cubic gadolinium oxide; DFT-r2SCAN; density 7.64 g/cm³; energy above competing phases -473 meV/atom; cohesive energy 7.03 eV/atom [expt.: density 7.61 g/cm³]
β-yttrium disilicate [C2/m]; DFT-r2SCAN; density 4.01 g/cm³; cohesive energy 6.91 eV/atom [expt.: density 4.02 g/cm³ (β, theoretical (X-ray) density)]
monoclinic Er3Li8Na3O10(401) surface [C2/c]; DFT-r2SCAN; surface energy 0.96 J/m²
cubic AlN6P3 [Ia-3]; a fit to the RPA's screening (on r2SCAN's bands); inverse range of the screening 1.52 Å⁻¹
cubic CaCu2H6K [Fm-3m]; DFT-r2SCAN; volume 9.6 Å³ per atom
cubic strontium manganite; DFT-HSE06; largest atomic moment 2.53 μB; magnetisation 0.00 T; lead of parallel spins over the best other order -91 meV per magnetic atom [expt.: ordered moment 2.6 μB (cubic, for Mn, 77 K)]
hexagonal LuO19Ta7 [P-6c2]; DFT-HSE06; calculated band gap 4.85 eV
cubic AgMg3 [Pm-3m]; DFT-PBEsol; net moment 0.00 μB per atom
cubic ReRu3Si4(100) surface [Im-3m]; DFT-r2SCAN; surface energy 2.12 J/m²
cubic Li2PtSi [F-43m], spin-orbit: if heavy; the bands' velocities (r2SCAN, with PBEsol's spin-orbit correction); plasma energy in r2SCAN, with any correction for spin-orbit coupling 7.46 eV
YGaAl2 [P4/mmm], spin-orbit: if heavy; DFT-r2SCAN; resistivity at 300 K of a square wire 8 nm wide in r2SCAN, with any correction for spin-orbit coupling 26.7 μΩ cm
monoclinic CaHfN3Zr [C2/m]; DFT-PBEsol; density 7.94 g/cm³; energy above competing phases 11 meV/atom; states at Fermi level 0.20 per eV per atom
rhombohedral Ag3LuTe3 [R-3], bands: hse06, direction: fastest, kelvin: 300, field: 100, length: 50; ensemble Monte Carlo (on r2SCAN's valleys corrected by HSE06); mean velocity of electrons over their first 50 nm at 100 kV/cm 0.70 10⁷ cm/s; electron mobility along the field by Monte Carlo 920 cm²/(V s)
In2Al3BiSb4 [R3m], (0001) surface; r2SCAN+rVV10 (remark: may be polar); surface energy 0.64 J/m²
orthorhombic AgCdO4V [Pnma]; DFT-r2SCAN; volume 13.4 Å³ per atom [expt.: volume 13.29 Å³/atom (diffraction)]
trigonal CuPb3Pd2Zr3 [P3m1]; a learned potential, on a structure that the potential relaxed and DFT didn't; volume by a learned potential, on a structure that it relaxed and DFT didn't 21.17 Å³ per atom; formation energy by a learned potential, on a structure that it relaxed and DFT didn't -0.432 eV per atom; energy above rivals by a learned potential, on a structure that it relaxed and DFT didn't 60 meV per atom
MgBe2N2 [P-3m1], temperature: 300, grain: 20, mass of: Mg, mass: 11.5; Boltzmann equation in the hybrid HSE06, with Mg's mass set to 11.5; share of the lattice thermal conductivity that is tunnelling between modes at 300 K by the Boltzmann equation in HSE06, with one element's mass changed 0.50 %; share of the heat-carrying phonons' scattering that is by four-phonon collisions at 300 K by the Boltzmann equation in HSE06, with one element's mass changed 5.5 %; free path beyond which half of the heat is carried at 300 K by the Boltzmann equation in HSE06, with one element's mass changed 39.8 nm; lattice thermal conductivity along a at 300 K by the Boltzmann equation in HSE06, with one element's mass changed 71.96 W/(m K); lattice thermal conductivity along b at 300 K by the Boltzmann equation in HSE06, with one element's mass changed 71.96 W/(m K); lattice thermal conductivity along c at 300 K by the Boltzmann equation in HSE06, with one element's mass changed 40.77 W/(m K)
tetragonal As4GeSiZn2 [I-4], temperature: 300, bands: hse06, carriers: electrons, doping: 19; phonons at Γ and the response to a field (r2SCAN); static permittivity, as AMSET was given it 13.7; polar phonon's effective energy 33 meV
tetragonal Cr2MoO6 [P42/mnm]; r2SCAN+U; net moment 0.00 μB per atom
MgZnTe2 [P3m1]; r2SCAN+rVV10; shear modulus 17 GPa; Young's modulus 45 GPa
Ge2SiH2SeCl2 [P21/c]; an independent-particle absorption spectrum (r2SCAN, shifted to HSE06's gap); calculated height of the onset of absorption above the band gap 0.00 eV; birefringence at 589 nm 0.605; refractive index at 589 nm 2.37
monoclinic BaO7P2Pt [C2/m]; r2SCAN+rVV10; energy of formation -2.32 eV per atom
monoclinic B4NiV4 [C2/m]; DFT-r2SCAN; volume 9.1 Å³ per atom
trigonal Hf5N4 [P-3m1], gap: HSE06, wavelength: 193, period: 100, width: 30, height: 150; an index that was given by hand (remark: with an index that was given by hand); wire-grid extinction ratio at 193 nm 45.6 dB; wire-grid transmittance at 193 nm 28 %; film's refractive index n at 193 nm 2.16; film's extinction coefficient k at 193 nm 1.16